First-principles data

PET-OMat-S+D3(BJ) (machine-learned potential) predicts that hexagonal delafossite ScCuO₂ (remark: without LO-TO splitting) has an ω_max(Γ) of 737 cm⁻¹.

PBE+SOC predicts that WTi₃ (P2/m, no. 10) has a DOS within ~0.2 eV of EF of 1.437 states/eV per atom and a mean Fermi speed of 2.163 10⁵ m/s.

GW (G0W0@PBEsol) gives HfSi₂O₆ (C2, no. 5) a computed band gap Eg of 7.40 eV.

PBEsol gives CuAu-I-type GaSb₀.₅As₀.₅ (at 4 GPa) an atomic volume of 24.1 Å3/atom.

PBE gives ordered Cd₀.₅Zn₀.₅Te (Pmm2, no. 25) (+1.5% biaxial strain in the (001) plane, other dimensions held) an average electron effective mass of 0.06 m0.

PBEsol gives In2AlP2Sb (Imm2) a computed direct gap Eg,dir of 0.338 eV.

In experiments on unstrained Si (phase not stated), the electron mass is 0.19 m_e (smallest effective mass). PBEsol gives Si (C2/m, no. 12) (-0.8% biaxial strain in the (001) plane) (remark: doubtful: the gap is so narrow that the bands may be inverted) an average electron effective mass of 0.30 m0.

PBE gives GeSn₂N₄ (P2₁/m, no. 11) (remark: doubtful) a reciprocal of the direction-averaged inverse hole effective mass of 5.419 m0.

Experiment gives unstrained Si3N4 (P31c) a volume of 10.49 Å³/atom (diffraction). PBE gives α-Si3N4 (P31c) (+2.4% uniaxial strain along [11-20]) an atomic volume of 10.9 Å3/atom.

LDA gives a 2D slab of ordered GaTe₀.₅Se₀.₅ (remark: doubtful) a conduction band minimum below the vacuum level of 4.48 eV.

Stillinger-Weber (force field) predicts that ZnHg5S6 (Pm) has an atomic volume of 24.2 Å3/atom.

In the lab, BaCO3 (Pnma) shows a volume of 15.23 Å³/atom (diffraction). PBE gives BaCO₃ (R32, no. 155) an atomic volume of 18.0 Å3/atom.

PBE gives Ba₂RuNbO₆ (P4/mmm, no. 123) an atomic volume of 13.6 Å3/atom.

PBE gives Ca₃AsSb (Pmm2, no. 25) (+2% biaxial strain in the (001) plane) a unit-cell parameter a of 4.889 angstrom, a b of 5.393 angstrom, a cell length c of 7.147 angstrom, a D_calc of 2.793 g/cm^3, a mean nearest-neighbour (NN) spacing of 3.032 angstrom and a smallest first-neighbour distance of arsenic of 2.979 angstrom.

r2SCAN predicts that delafossite LuAgO₂ has an atomic volume of 15.7 Å3/atom.

PBE gives Sr2TiSnO6 (I4/m) (+3% uniaxial strain along [001]) an average electron effective mass of 0.55 m0.